{"compound": "InB3P2Sb2", "space_group": "P-4m2", "method": "AM05", "D(E) averaged from about 0.2 eV below to about 0.2 eV above E_F [states/eV per atom]": 0.064}
{"compound": "MoSiSb", "space_group": "P4/nmm, #129", "method": "mBEEF", "D(E) averaged from about 0.2 eV below to about 0.2 eV above E_F [states/eV per atom]": 0.598}
{"compound": "BaSc2As2", "space_group": "I4/mmm", "method": "r2SCAN+SOC", "D(E) averaged from about 0.2 eV below to about 0.2 eV above E_F [states/eV per atom]": 0.948}
{"compound": "CoAl4", "space_group": "I4/mmm, #139", "system": "[110], [001] shear strain component = +3.38%", "method": "optB88-vdW", "D(E) averaged from about 0.2 eV below to about 0.2 eV above E_F [states/eV per atom]": 0.423}
{"compound": "MoSi2-type Zr2Pd", "space_group": "I4/mmm, #139", "method": "OFR2", "D(E) averaged from about 0.2 eV below to about 0.2 eV above E_F [states/eV per atom]": 0.666, "mean magnitude of the group velocity on the Fermi surface [10⁵ m/s]": 4.323}
{"compound": "V2PtS2Se4", "space_group": "P3m1", "method": "GAM", "D(E) averaged from about 0.2 eV below to about 0.2 eV above E_F [states/eV per atom]": 0.515, "electron spin polarization in an energy window around E_F [%]": 74.53, "maximum atom-resolved spin moment [μB]": 1.619}
{"compound": "Ca2CuN2", "space_group": "I4/mmm, #139", "method": "GGA-PBEsol", "D(E) averaged from about 0.2 eV below to about 0.2 eV above E_F [states/eV per atom]": 0.660, "G_Hill [GPa]": 48.65, "modulus of elasticity (Hill average) [GPa]": 124.0, "elastic stiffness c11 [GPa]": 146.2, "elastic stiffness c12 [GPa]": 64.30, "elastic stiffness c13 [GPa]": 45.73}
{"compound": "Nb5Mo", "space_group": "Cmmm, #65", "method": "optB86b-vdW", "D(E) averaged from about 0.2 eV below to about 0.2 eV above E_F [states/eV per atom]": 1.279}
{"compound": "W2IrRh", "space_group": "Cmmm, #65", "method": "rSCAN", "D(E) averaged from about 0.2 eV below to about 0.2 eV above E_F [states/eV per atom]": 0.458}
{"compound": "Hf3NbRh2", "space_group": "P4/mmm, #123", "method": "HSE", "D(E) averaged from about 0.2 eV below to about 0.2 eV above E_F [states/eV per atom]": 0.621}
{"compound": "Y2NiCu", "space_group": "Amm2, #38", "method": "HSE", "D(E) averaged from about 0.2 eV below to about 0.2 eV above E_F [states/eV per atom]": 0.504, "mean magnitude of the group velocity on the Fermi surface [10⁵ m/s]": 4.668}
{"compound": "TaV2", "space_group": "I4/mmm, #139", "method": "r²SCAN", "D(E) averaged from about 0.2 eV below to about 0.2 eV above E_F [states/eV per atom]": 1.414, "mean magnitude of the group velocity on the Fermi surface [10⁵ m/s]": 3.553, "polarization-averaged intraband plasma energy [eV]": 6.027, "intraband plasma frequency ω_p (E ∥ ab) [eV]": 6.582, "Drude plasma energy ħω_p along the c axis [eV]": 4.723, "mean ρ_0 × λ over crystal directions [10⁻¹⁶ Ω m²]": 5.519}
{"compound": "Ta2Nb2CN", "space_group": "P3m1, #156", "system": "-2% (0001) biaxial strain", "method": "GGA-PBEsol", "D(E) averaged from about 0.2 eV below to about 0.2 eV above E_F [states/eV per atom]": 0.390, "ΔE vs. the undeformed cell [meV atom⁻¹]": 16.57, "average in-plane stress (tensile positive) [GPa]": -9.955}
{"compound": "Cu3Au-type Mn3Pt", "system": "uniaxial strain ∥ [110]: +1.2%", "method": "DFT-LDA", "D(E) averaged from about 0.2 eV below to about 0.2 eV above E_F [states/eV per atom]": 1.785, "mean magnitude of the group velocity on the Fermi surface [10⁵ m/s]": 2.058, "electron spin polarization in an energy window around E_F [%]": -0.47, "maximum atom-resolved spin moment [μB]": 3.190, "lab value": "unstrained Mn3Pt (Pm-3m): ordered moment 3 μB (for Mn, 77 K, neutron powder diffraction)"}
{"compound": "Sc3As2S", "space_group": "Immm, #71", "system": "-3% biaxial strain in (100), no Poisson relaxation", "method": "GGA-PBEsol", "remark": "doubtful: the average over energy may be far from the value at the Fermi level itself, and can even change the other way", "D(E) averaged from about 0.2 eV below to about 0.2 eV above E_F [states/eV per atom]": 0.279}
{"compound": "Ta5Hg", "space_group": "P4/mmm, #123", "method": "MS-PBEl", "D(E) averaged from about 0.2 eV below to about 0.2 eV above E_F [states/eV per atom]": 1.058}
{"compound": "SiPb", "space_group": "Ibam, #72", "system": "constrained to the SiSn lattice", "method": "HSE12s", "remark": "doubtful", "D(E) averaged from about 0.2 eV below to about 0.2 eV above E_F [states/eV per atom]": 0.479}
{"compound": "NbPt", "space_group": "Pmma, #51", "method": "r²SCAN", "D(E) averaged from about 0.2 eV below to about 0.2 eV above E_F [states/eV per atom]": 0.822, "mean magnitude of the group velocity on the Fermi surface [10⁵ m/s]": 4.321, "polarization-averaged intraband plasma energy [eV]": 5.784, "mean ρ_0 × λ over crystal directions [10⁻¹⁶ Ω m²]": 8.627}
{"compound": "alpha-SnO", "space_group": "P4/nmm", "method": "v2-sregTM", "D(E) averaged from about 0.2 eV below to about 0.2 eV above E_F [states/eV per atom]": 0.041}
{"compound": "NiCu2", "space_group": "P-3m1, #164", "system": "uniaxial strain ∥ [11-20]: +1.5%", "method": "WC", "D(E) averaged from about 0.2 eV below to about 0.2 eV above E_F [states/eV per atom]": 0.600, "mean magnitude of the group velocity on the Fermi surface [10⁵ m/s]": 4.719}
{"compound": "Cu3Au-type Pt3In", "method": "r²SCAN", "D(E) averaged from about 0.2 eV below to about 0.2 eV above E_F [states/eV per atom]": 0.732, "mean magnitude of the group velocity on the Fermi surface [10⁵ m/s]": 4.147}
{"compound": "Ta2MoCO2", "space_group": "Pm", "system": "on the lattice of Ta2MoCN2", "method": "GGA-PBEsol", "D(E) averaged from about 0.2 eV below to about 0.2 eV above E_F [states/eV per atom]": 0.593, "polarization-averaged intraband plasma energy [eV]": 3.225, "mean ρ_0 × λ over crystal directions [10⁻¹⁶ Ω m²]": 13.71}
{"compound": "Ta2InC", "space_group": "R3m, #160", "method": "AM05", "D(E) averaged from about 0.2 eV below to about 0.2 eV above E_F [states/eV per atom]": 0.395, "mean magnitude of the group velocity on the Fermi surface [10⁵ m/s]": 4.963}
{"compound": "La3P2S", "space_group": "P-3m1, #164", "method": "HSE12s", "D(E) averaged from about 0.2 eV below to about 0.2 eV above E_F [states/eV per atom]": 0.262}
{"compound": "D0a TaNi3", "method": "DFT-LDA", "D(E) averaged from about 0.2 eV below to about 0.2 eV above E_F [states/eV per atom]": 0.615}
{"compound": "Tl2At3", "space_group": "I41/amd, #141", "method": "HSE03", "remark": "doubtful: the k-mesh, or the interpolation on it, may be too coarse", "D(E) averaged from about 0.2 eV below to about 0.2 eV above E_F [states/eV per atom]": 0.061}
{"compound": "Zr4W", "space_group": "I4/m", "method": "GAM", "D(E) averaged from about 0.2 eV below to about 0.2 eV above E_F [states/eV per atom]": 1.413}
{"compound": "MoPtAl2", "space_group": "P4/mmm, #123", "system": "-3% (001) biaxial strain", "method": "r2SCAN-L", "D(E) averaged from about 0.2 eV below to about 0.2 eV above E_F [states/eV per atom]": 0.747, "mean magnitude of the group velocity on the Fermi surface [10⁵ m/s]": 2.833, "ΔE vs. the undeformed cell [meV atom⁻¹]": 10.93, "average in-plane stress (tensile positive) [GPa]": -4.496}
{"compound": "Sc3Rh2Zn", "space_group": "P4/mmm, #123", "method": "DFT-LDA", "D(E) averaged from about 0.2 eV below to about 0.2 eV above E_F [states/eV per atom]": 0.499}
{"compound": "FeNi3Al4", "space_group": "P4/mmm, #123", "system": "+2.4% (100) biaxial strain", "method": "GGA-PBEsol", "D(E) averaged from about 0.2 eV below to about 0.2 eV above E_F [states/eV per atom]": 0.608, "ΔE vs. the undeformed cell [meV atom⁻¹]": 10.85, "average in-plane stress (tensile positive) [GPa]": 5.871}
{"compound": "CsLiHgF6", "space_group": "P312", "method": "DFT-LDA", "D(E) averaged from about 0.2 eV below to about 0.2 eV above E_F [states/eV per atom]": 1.059}
{"compound": "Zn3Y", "space_group": "Pm-3m, #221", "method": "HSE12", "D(E) averaged from about 0.2 eV below to about 0.2 eV above E_F [states/eV per atom]": 0.602, "mean magnitude of the group velocity on the Fermi surface [10⁵ m/s]": 6.440}